{"formula": "GeSi4", "sg": "R3m", "xc": "r²SCAN", "computed smallest direct gap [eV]": 1.526}
{"formula": "lithium iodide", "sg": "Fm-3m", "case": "biaxially strained by -3% in the (001) plane, cell otherwise fixed", "xc": "HSE06@PBE", "computed smallest direct gap [eV]": 5.708, "measured": "unstrained LiI (NaCl structure, Fm-3m): band gap = 6.1 eV"}
{"formula": "NZP-type CaTi4P6O24", "case": "uniaxial strain ∥ [0001]: +2.25%", "xc": "PBE0", "computed smallest direct gap [eV]": 5.337}
{"formula": "In2BP3", "sg": "P3m1", "xc": "HSE", "computed smallest direct gap [eV]": 0.526}
{"formula": "germanium telluride", "sg": "P6_3/mmc", "xc": "GLLB-SC", "computed smallest direct gap [eV]": 0.636}
{"formula": "Ga4SbAs3", "sg": "P-43m", "xc": "HSEsol", "computed smallest direct gap [eV]": 0.471, "measured": "GaAs0.75Sb0.25 (alloy, F-43m): band gap = 1.08 eV (film, 300 K, photoemission)"}
{"formula": "In3AlN4", "sg": "Pm", "case": "uniaxial [010] strain of -2.25%, laterally clamped", "xc": "r²SCAN", "computed smallest direct gap [eV]": 0.635}
{"formula": "CdMg4SSe4", "sg": "Imm2", "xc": "HSEsol", "computed smallest direct gap [eV]": 3.057}
{"formula": "HZO", "sg": "P-4m2", "case": "shear strain of +1.12% between the [110] and [001] directions", "xc": "GW (G0W0@PBEsol)", "computed smallest direct gap [eV]": 6.051}
{"formula": "1T-tin disulfide", "xc": "PBE+D3", "computed smallest direct gap [eV]": 1.286, "measured": "smallest direct gap = 2.88 eV (CdI2 type (C6), direct transition, optical absorption)"}
{"formula": "tantalum pentoxide", "sg": "Pmm2", "case": "biaxially strained by +3% in the (001) plane, cell otherwise fixed", "xc": "GGA-PBE", "computed smallest direct gap [eV]": 2.527, "measured": "unstrained Ta2O5 (Amm2): band gap = 4.0 eV (powder, diffuse reflectance)"}
{"formula": "Sr3BPO3", "sg": "P6_3/mmc", "case": "constrained to the Ba3BPO3 lattice", "xc": "HSE", "computed smallest direct gap [eV]": 2.478}
{"formula": "Mg2SSe", "sg": "P3m1", "case": "P = 2 GPa", "xc": "BLYP", "computed smallest direct gap [eV]": 2.977}
{"formula": "In3TeSeS", "sg": "Cm", "case": "(100) biaxial strain, ε = +1%", "xc": "HSE", "remark": "doubtful: the step to a band edge, which was taken from another method's bands, may not hold here", "computed smallest direct gap [eV]": 0.995}
{"formula": "ScInGa2O6", "sg": "P-3m1", "xc": "RPBE", "computed smallest direct gap [eV]": 2.457}
{"formula": "MgCd3S2Se2", "sg": "Cm", "case": "(001) biaxial strain, ε = -3%", "xc": "WC", "computed smallest direct gap [eV]": 0.904}